r2SCAN+D3(BJ)-ATM gives AgIn in #63 a mean density of states in a window of roughly ±0.2 eV centred on E_F of 0.308 states/eV per atom. DFT-r2SCAN predicts that VCoGe in P63/mmc (-1.6% biaxial strain in the (0001) plane) has a frequency of the lowest Γ-point optical mode (negative values denote imaginary frequencies) of -70.51 cm^-1. HSE12 gives BeCd3S3Te in #160 a theoretical bandgap energy of 2.34 eV. AM05 gives SeTe2Zn3 in #186 a theoretical bandgap energy of 0.76 eV. DFT-r2SCAN gives IrRbS2 in #164 (remark: without LO-TO splitting) an ω_max(Γ) of 346 cm^-1. rVV10 gives Br3Hf2ISe4 in #1 a K_0 of 24 GPa. PBEsol+D3 predicts that CdMg3O4 in #47 (-0.75% uniaxial deformation along [100]) has a volume per atom of 10.3 Å^3/atom. DFT-HSE06 gives Al2GaNP2 in #156 (under biaxial strain of +1% in the (0001) plane) an E_strained − E_unstrained of 1.732 meV/atom and an average of the two in-plane principal stresses (tension taken as positive) of 1.918 GPa. DFT-HSE06 gives Ag3BiO6Tl2 in #12 a K_0 of 103 GPa. optB88-vdW gives BaRaSe2 in #166 an electron band mass of 0.43 m_e. MS0 predicts that RhW4 in #87 has a ΔH_f of 0.15 eV atom⁻¹. MACE-MPA-0 (machine-learned potential) gives Hf3O8Zr in #1 a shear modulus (VRH average) of 88.55 GPa, a VRH-averaged elastic modulus E of 231.7 GPa, a highest zone-center phonon frequency of the computed cell of 711.5 cm^-1, an enthalpy of mixing ΔH_mix from the P21/c end members HfO2 and ZrO2 of 1.254 meV/atom, a ν (Hill average) of 0.308 and a polycrystalline longitudinal sound velocity of 6.032 km/s. DFT-r2SCAN predicts that AsCa2Rh3 in #166 (under biaxial strain of -0.5% in the (0001) plane) has a unit cell dimension a of 5.496 Å, a c-axis length of 11.97 Å, a density ρ of 7.381 g/cm³, a ⟨d_NN⟩ of 2.677 Å, a smallest first-neighbour distance of rhodium of 2.549 Å and a maximum first-shell bond length around rhodium of 3.141 Å. SevenNet-0+D3(BJ) (machine-learned potential) gives CsH2I in #59 (remark: doubtful: it relaxed to a cell whose proportions differ from the given one's by over 8%) a frequency of the lowest Γ-point optical mode (negative values denote imaginary frequencies) of 12.75 cm^-1. DFT-HSE06 predicts that Si7Sn3 in #160 (keeping the Ge3Si7 lattice) has a mean density of states in a window of roughly ±0.2 eV centred on E_F of 0.053 states/eV per atom. DFT-PBEsol gives Ba3HfO9Sn2 in #164 an electron band mass of 0.29 m_e. HSE12 gives CaGa3Mg in #119 a mean density of states in a window of roughly ±0.2 eV centred on E_F of 0.185 states/eV per atom, a shear modulus (VRH average) of 43.32 GPa, a VRH-averaged elastic modulus E of 102.6 GPa, an elastic tensor component C11 of 104.0 GPa, an elastic tensor component C12 of 30.14 GPa and an elastic tensor component C13 of 21.17 GPa. PBEsol+D3 predicts that Br2CdCl2K2 in #12 (remark: doubtful: it includes the strain energy of another functional's geometry) has a ΔH_f of -1.64 eV atom⁻¹. DFT-HSE06 gives Al6CuGeLa2 in #99 a mean density of states in a window of roughly ±0.2 eV centred on E_F of 0.372 states/eV per atom. PBEsol+DMFT predicts that Nb2Pt2Sr in #139 has a theoretical bandgap energy of 0.00 eV. DFT-HSE06 gives Cu2Se in #96 (keeping the Cu2S lattice) a theoretical bandgap energy of 1.51 eV. Experiment gives unstrained Cu2Se (phase not stated) a band gap of 1.2 eV (possibly direct). DFT-HSE06 predicts that Ge3Si2Sn3 in #160 has a volume per atom of 26.5 Å^3/atom. PET-OMAD-S (machine-learned potential) predicts that delafossite AgInO2 in R-3m has a volume per atom of 14.7 Å^3/atom. Measurements on AgInO2 (R-3m) find a volume of 14.63 Å³/atom (diffraction). MACE-MPA-0 (machine-learned potential) predicts that VWRhAu in Pmmm has a volume per atom of 15.2 Å^3/atom.